InSc5N6 in P2/m was studied in MACE-MPA-0 (machine-learned potential) (remark: without LO-TO splitting), where its top optical phonon equals 626 cm⁻¹.

Within GFN1-xTB (tight binding), Al6GaP7 in R3m (remark: without LO-TO splitting) is found to have a top optical phonon of 421 cm⁻¹.

Ti in P6/mmm (at 4 GPa) was studied in MEAM (force field) (remark: without LO-TO splitting), where its top optical phonon equals 266 cm⁻¹.

normal spinel magnesium orthostannate was studied in PBE (remark: without LO-TO splitting), where its top optical phonon equals 677 cm⁻¹.

Al2CuNi in P4/mmm (biaxially strained by -0.5% in the (100) plane) was studied in MACE-MPA-0 (machine-learned potential) (remark: without LO-TO splitting), where its top optical phonon equals 332 cm⁻¹.

Within SevenNet-0 (machine-learned potential), AlInSe3 in P6_3/mmc (remark: without LO-TO splitting) is found to have a top optical phonon of 324 cm⁻¹.

Hf2LaNaO6 in Cmmm was studied in MACE-MPA-0 (machine-learned potential) (remark: without LO-TO splitting), where its top optical phonon equals 771 cm⁻¹.

Within PET-OMAD-S (machine-learned potential), CdSnS2 in P4/mmm (uniaxial [100] strain of +2%) (remark: without LO-TO splitting) is found to have a top optical phonon of 200 cm⁻¹.

ZrRu3C in Pm-3m was studied in PBEsol (remark: without LO-TO splitting), where its top optical phonon equals 546 cm⁻¹.

tantalum diselenide in P6_3/mmc was studied in LDA (remark: without LO-TO splitting), where its top optical phonon equals 273 cm⁻¹.

GaAlAsSb in R3m (-1% biaxial strain in the (10-10) plane) was studied in PBEsol (remark: without LO-TO splitting), where its top optical phonon equals 331 cm⁻¹.

Al3PAs2 in P3m1 was studied in GFN1-xTB (tight binding) (remark: without LO-TO splitting), where its top optical phonon equals 408 cm⁻¹.

Within r²SCAN, Cd2STe in P3m1 (biaxially strained by +1% in the (0001) plane) (remark: without LO-TO splitting) is found to have a top optical phonon of 253 cm⁻¹.

Within MACE-MPA-0 (machine-learned potential), Sc3AlN4 in C2/m (+2.25% shear strain between [100] and [010]) (remark: without LO-TO splitting) is found to have a top optical phonon of 644 cm⁻¹.

hR3-calcium disilicide (biaxially strained by +2.4% in the (0001) plane) was studied in r²SCAN (remark: without LO-TO splitting), where its top optical phonon equals 394 cm⁻¹. In the lab, unstrained CaSi2 (layered Zintl phase, R-3m) shows a highest zone-centre phonon of 415 cm⁻¹ (powder, Raman spectroscopy).

zinc blende boron antimonide was studied in LDA (remark: without LO-TO splitting), where its top optical phonon equals 603 cm⁻¹.